{"compound": "monoclinic Li5TaO5", "space_group": "C2/m", "method": "PBE", "unit cell dimension a [Å]": 9.820, "lattice parameter b [Å]": 4.019, "length of lattice vector c [Å]": 5.845, "crystal density [g/cc]": 4.493, "nearest-neighbor distance averaged over all atoms [Å]": 1.975, "angle β between the conventional lattice vectors a and c [°]": 108.7}
{"compound": "monoclinic Re4SSe5Te2", "space_group": "Pm", "method": "PBE+D3(BJ)", "avg. NN distance at the Re site (6 neighbors) [Å]": 2.573}
{"compound": "Li2MgSb2O7", "space_group": "I4/mmm", "method": "SevenNet-l3i5+D3(BJ) (machine-learned potential)", "isotropic shear modulus μ (Hill approximation) [GPa]": 69.31, "Hill Young's modulus E_H [GPa]": 172.0, "single-crystal elastic constant C11 [GPa]": 321.0, "single-crystal elastic constant C12 [GPa]": 68.69, "single-crystal elastic constant C13 [GPa]": 58.02, "single-crystal elastic constant C33 [GPa]": 111.3}
{"compound": "hexagonal NbP", "space_group": "P63/mmc", "system": "started as NiAs type", "method": "r2SCAN", "remark": "doubtful", "average v_F [10⁵ m/s]": 3.401}
{"compound": "hexagonal LaKO2", "space_group": "P63/mmc", "system": "at 0.5 GPa", "method": "PBEsol", "computed E_g^dir [eV]": 1.433}
{"compound": "tetragonal Mg5S4Se", "space_group": "I-4m2", "method": "PBEsol+D3(BJ)", "E_form [eV per atom]": -1.46}
{"compound": "tetragonal Y2Co2AlAs", "space_group": "P4mm", "method": "PBE", "crystal density [g/cc]": 5.951, "nearest-neighbor distance averaged over all atoms [Å]": 2.589, "unit cell dimension a [Å]": 4.079, "average first-shell bond length around the Y site [Å]": 3.007}
{"compound": "Ag6BiSbSe6", "space_group": "R3", "method": "PBE", "m_e* [mₑ]": 0.38}
{"compound": "TiMoN", "space_group": "C2", "method": "optB86b-vdW", "electronic density of states near the Fermi level (within about 0.4 eV) [states/eV per atom]": 0.605}
{"compound": "alpha-quartz SiO2", "space_group": "P3221", "method": "PBEsol", "remark": "doubtful: it includes the strain energy of another functional's geometry", "E − E(P63/mmc) [meV/atom]": -48.33}
{"compound": "tetragonal HfO2", "system": "at 6 GPa", "expt.": "HfO2 (monoclinic, P21/c) at ambient pressure: smallest direct gap 5.61 eV (powder, 300 K, diffuse reflectance)", "method": "HSE06@PBE", "computed E_g^dir [eV]": 6.649}
{"compound": "Cd3Zn3STe5", "space_group": "Cm", "method": "LDA", "volume per atom [Å³/atom]": 28.7}
{"compound": "monoclinic AlCo2Ni", "space_group": "P21/m", "method": "PET-OMat-S (machine-learned potential)", "lowest zone-centre optic mode frequency (negative when imaginary) [cm⁻¹]": 129.5}
{"compound": "orthorhombic BaPbSn2O6", "space_group": "Amm2", "method": "PBE", "hole effective mass (harmonic mean over directions) [mₑ]": 1.415}
{"compound": "orthorhombic Sr2PdO3", "space_group": "Immm", "method": "PBE", "maximum first-shell bond length around oxygen [Å]": 2.066}
{"compound": "wurtzite InAs", "system": "+1% biaxial strain in the (0001) plane, other dimensions held", "method": "GFN1-xTB (tight binding)", "lowest zone-centre optic mode frequency (negative when imaginary) [cm⁻¹]": 20.29}
{"compound": "cubic HfN", "space_group": "Fm-3m", "system": "on the lattice of NbN", "method": "WC", "electronic density of states near the Fermi level (within about 0.2 eV) [states/eV per atom]": 0.274}
{"compound": "orthorhombic MgZnF4", "space_group": "Cmmm", "method": "SevenNet-l3i5 (machine-learned potential)", "volume per atom [Å³/atom]": 11.8}
{"compound": "6H-ZnS", "space_group": "P63mc", "system": "-3% uniaxial strain along [0001]", "expt.": "unstrained ZnS (6H, P63mc): band gap 3.84 eV", "method": "LDA", "computed E_g^dir [eV]": 2.133}
{"compound": "hexagonal Ta5N6", "space_group": "P63/mcm", "expt.": "a = 5.213, c = 10.426 Å (hexagonal)", "method": "PBEsol", "unit cell dimension a [Å]": 5.171, "length of lattice vector c [Å]": 10.35, "crystal density [g/cc]": 13.70, "nearest-neighbor distance averaged over all atoms [Å]": 2.138}
{"compound": "trigonal Sc2InGaO6", "space_group": "P-3m1", "method": "GW (G₀W₀@PBEsol)", "computed VBM–CBM gap [eV]": 3.22}
{"compound": "Sn2SiGeSe8", "system": "nanosheet", "method": "r2SCAN+rVV10", "electron affinity χ [eV]": 5.74}
{"compound": "Ti5Al2C3 MAX phase", "system": "+3% biaxial strain in the (0001) plane", "method": "r2SCAN", "volume per atom [Å³/atom]": 13.8}
{"compound": "PbSeO3", "space_group": "P21/m", "expt.": "density 7 g/cm³ (monoclinic, 298 K), a = 4.544, b = 5.514, c = 6.634 Å (single crystal, single-crystal X-ray diffraction, on the paper's own axes)", "method": "PBEsol", "crystal density [g/cc]": 7.095, "nearest-neighbor distance averaged over all atoms [Å]": 1.870, "unit cell dimension a [Å]": 4.498, "lattice parameter b [Å]": 5.533, "length of lattice vector c [Å]": 6.563, "angle β between the conventional lattice vectors a and c [°]": 106.7}
{"compound": "trigonal W2Se3Te", "space_group": "P3m1", "system": "-3% uniaxial strain along [11-20]", "method": "rev-vdW-DF2", "average lateral strain [%]": 0.533}
{"compound": "orthorhombic BaCd2S3", "space_group": "Cmmm", "system": "at 2 GPa", "method": "PBE+D3(BJ)", "electronic density of states near the Fermi level (within about 0.2 eV) [states/eV per atom]": 0.102}
{"compound": "tetragonal Ba2ZrTaO6", "space_group": "P4/mmm", "system": "+2% uniaxial strain along [100]", "method": "MACE-MPA-0 (machine-learned potential)", "volume per atom [Å³/atom]": 14.9}
{"compound": "orthorhombic Hf2CSi", "space_group": "Pmmn", "method": "MACE-MPA-0 (machine-learned potential)", "remark": "without LO-TO splitting", "top zone-centre optical mode [cm⁻¹]": 567}
{"compound": "orthorhombic Li12Sc4SO11", "space_group": "Amm2", "method": "PET-OMat-S (machine-learned potential)", "remark": "without LO-TO splitting", "top zone-centre optical mode [cm⁻¹]": 671}
{"compound": "hexagonal YPbPI2", "space_group": "P-6m2", "method": "rVV10", "unit cell dimension a [Å]": 4.537, "length of lattice vector c [Å]": 11.89, "crystal density [g/cc]": 4.549, "nearest-neighbor distance averaged over all atoms [Å]": 3.055}
{"compound": "rhombohedral Sb2Se2Te", "space_group": "R-3m", "system": "+3% biaxial strain in the (0001) plane, other dimensions held", "method": "LDA", "total energy per atom referenced to zero strain [meV/atom]": 16.45, "average of the two in-plane principal stresses (tension taken as positive) [GPa]": 3.242}
{"compound": "orthorhombic TiNbO4", "space_group": "Pmma", "system": "-1.5% uniaxial strain along [010]", "method": "PBEsol", "remark": "doubtful: the average over energy may be far from the value at the Fermi level itself, and can even change the other way", "electronic density of states near the Fermi level (within about 0.4 eV) [states/eV per atom]": 0.605}